Cr3 Ga1 Rh1 V3 in #146 by MS2 → average DOS within approximately ±0.2 eV of the Fermi level 1.354 states/eV per atom
Au2 Pd1 Y4 Zn1 in #166, lattice parameters set to Y4PdCu2Zn values by r2SCAN meta-GGA → nearest-neighbor distance averaged over all atoms 2.991 Å, Au-site bond length averaged over the 14 nearest neighbours 3.233 Å
ScMn2In4 in I4/mmm by DFT (PBEsol) → heat of formation 0.03 eV atom⁻¹
As2S3 in P-1, +2% biaxial strain in the (001) plane by PBE0 → calculated direct gap E_g,dir 3.802 eV [experimental value: unstrained As2S3 (phase not stated): smallest direct gap = 2.8 eV (single crystal, absorption)]
TaNbMo2 in Pmmm, -3% biaxial strain in the (010) plane by r2SCAN meta-GGA → longest Nb–neighbour distance in the first coordination sphere 2.790 Å, (010) out-of-plane strain 3.477 %
SbNiO3 in Pnma by DFT (PBEsol) (remark: not the ground state) → magnetization M 0.19 μ_B/atom
Br4 Cl2 Ru1 Tl2 in #12 by r2SCAN meta-GGA → heat of formation -0.89 eV atom⁻¹
Sb1 Ti2 in #194 by r2SCAN+SOC → average DOS within approximately ±0.2 eV of the Fermi level 1.193 states/eV per atom
magnesium antimonate in #162 by r2SCAN+rVV10 → volume 11.5 Å³ per atom [experimental value: MgSb2O6 (P42/mnm): volume = 10.97 Å³/atom (diffraction)]
As4 Ga3 In2 Sb1 in #119, uniaxial strain ε = -1% along [100] by PET-OMAD-S (machine-learned potential) → volume 25.9 Å³ per atom
Cr3VAl4 in P4/mmm by r2SCAN meta-GGA → magnetization M 1.38 μ_B/atom
Ga2 Mg3 Pd4 in #164, +2.4% biaxial strain parallel to (0001) by r2SCAN meta-GGA → (0001) out-of-plane strain -1.691 %
Cr1 F6 Fr1 in #166, antiferromagnetic order between adjacent (10-10) planes by DFT (PBEsol) → volume 18.0 Å³ per atom
HfClI3 in P63mc by r2SCANh → calculated E_gap 4.14 eV
Hg5 Mg2 Te7 in #166 by PET-OMat-S (machine-learned potential) → volume 28.6 Å³ per atom
Ag1 Cu1 Pd4 in #12 by BEEF-vdW → volume 15.7 Å³ per atom
BaCaPb in P4/nmm by rVV10 → volume 40.2 Å³ per atom
Co1 Pd1 in #62 by EAM (force field) → volume 13.2 Å³ per atom
Se1 Si1 Ta2 Te1 in #156 by r2SCAN+D3(BJ) → average DOS within approximately ±0.2 eV of the Fermi level 0.252 states/eV per atom, Voigt–Reuss–Hill shear modulus 34.69 GPa, Young's modulus (Voigt–Reuss–Hill average) 86.45 GPa, second-order elastic constant C11 158.1 GPa, second-order elastic constant C12 37.24 GPa, second-order elastic constant C13 23.34 GPa
Mn6 O1 in #162 by PET-OMat-S (machine-learned potential) (remark: doubtful: it relaxed to a cell whose proportions differ from the given one's by over 8%) → compression modulus 57 GPa
Al2 Ga3 N6 Sc1 in #21 by r2SCAN meta-GGA → mass per unit volume 4.690 g/cm³, nearest-neighbor distance averaged over all atoms 1.930 Å, unit cell dimension a 4.497 Å, cell parameter along the b axis 13.63 Å, cell parameter along the c axis 4.531 Å, Sc-site bond length averaged over the 4 nearest neighbours 2.065 Å
C5 Hf1 Si2 W2 in #160 by DFT (PBEsol) (remark: doubtful: the average over energy may be far from the value at the Fermi level itself, and can even change the other way) → average DOS within approximately ±0.2 eV of the Fermi level 0.338 states/eV per atom
B2 Ga5 In1 P8 in #160 by r2SCAN meta-GGA (remark: doubtful: the gap is so narrow that the bands may be inverted) → directionally averaged hole effective mass (harmonic mean) 0.357 mₑ
Fe5 Ge7 in #107 by MACE-MPA-0 (machine-learned potential) → heat of formation -0.04 eV atom⁻¹
As4 Ge1 S1 Te6 in #164, +0.5% biaxial strain parallel to (0001) by rev-vdW-DF2 → volume 26.9 Å³ per atom
Mn2 Sm1 Sn2 in #139 by DFT (PBEsol) (remark: not the ground state) → average DOS within approximately ±0.2 eV of the Fermi level 2.931 states/eV per atom, spin polarization near E_F 60.10 %, highest spin moment of any atom 5.610 Bohr magnetons
C13H11Br2N2Sb in Cm, +2% biaxial strain in the (001) plane by r2SCAN meta-GGA → unit cell dimension a 8.173 Å, cell parameter along the b axis 16.92 Å, cell parameter along the c axis 5.623 Å, mass per unit volume 2.051 g/cm³, nearest-neighbor distance averaged over all atoms 1.289 Å, smallest first-neighbour distance of nitrogen 1.327 Å [experimental value: C13H11Br2N2Sb (Cm): a = 7.781, b = 16.546, c = 5.573 Å (single crystal, 120 K, single-crystal X-ray diffraction, on the paper's own axes)]
Mg2 N4 Si1 Ti1 in #31 by TM → heat of formation -1.23 eV atom⁻¹
C1 N4 Ta3 W2 in #156 by r2SCAN meta-GGA → heat of formation -0.83 eV atom⁻¹
Br1 Mg1 Sb1 Te2 in #12 by DFT (PBEsol) → heat of formation -0.65 eV atom⁻¹
Al4 Ir1 Ni2 Pt1 in #107 by DFT (PBEsol) → heat of formation -0.79 eV atom⁻¹
SnGeO4 in Cm by LDA+U → calculated E_gap 1.19 eV